Calculated properties

With HSE03, we obtain for BaCaZr2O6 [Fm-3m] a computed smallest direct gap of 4.526 eV.

With hybrid DFT (HSE06), we obtain for HfGe2TiO8 [C2/m, No. 12] a computed smallest direct gap of 3.100 eV.

Calculations on Zr2N2O [I4/mmm] (at 1.5 GPa) with DFT (PBE) yield a computed smallest direct gap of 1.963 eV.

With DFT (r2SCAN), we obtain for ZnCd3O4 [P-43m, No. 215] (+1.5% uniaxial strain parallel to [001]) a computed smallest direct gap of 0.167 eV. In experiments on unstrained ZnCd3O4 (alloy, Fm-3m), the optical gap is 2.8 eV.

With DFT (PBE), we obtain for Mg2CdZn2O5 [R3m, No. 160] (biaxial ε∥ = +1.5%, (10-10) plane) a computed smallest direct gap of 0.572 eV.

Calculations on a 2D form of Tl2Ga2S3Te with hybrid DFT (HSE06) yield a computed smallest direct gap of 1.016 eV.

With DFT (PBE), we obtain for YScO3 [P63/mmc, No. 194] (biaxial ε∥ = +1.5%, (0001) plane) a computed smallest direct gap of 3.199 eV.

With HSE06@PBE, we obtain for Al4Te2SeS [P3m1, No. 156] a computed smallest direct gap of 1.915 eV.

With hybrid DFT (HSE06), we obtain for a 2D form of Sn2N2ClBr a computed smallest direct gap of 1.838 eV.

Calculations on Pb2SSe [P3m1, No. 156] with DFT-LDA yield a computed smallest direct gap of 0.849 eV. Measurements on PbS0.5Se0.5 (alloy, Fm-3m) find a band gap of 0.33 eV (300 K).

Calculations on Ga4Se3S [P3m1] with B3LYP yield a computed smallest direct gap of 2.083 eV.

Calculations on In4BrClI2 [Cm, No. 8] (under 0.5 GPa) with DFT-LDA yield a computed smallest direct gap of 0.792 eV.

Calculations on Li2In2SSe3 [C2, No. 5] with PBE+D3 yield a computed smallest direct gap of 1.854 eV.

With mBJ, we obtain for SnSiO4 [Pmmm] (at 5 GPa) a computed smallest direct gap of 3.711 eV.

With HSE06@PBE, we obtain for Sn4S3Se5 [Cm, No. 8] a computed smallest direct gap of 1.393 eV.

With PBE+D3, we obtain for LiH2OCl [Cmcm, No. 63] (biaxial ε∥ = +0.75%, (100) plane) a computed smallest direct gap of 5.358 eV.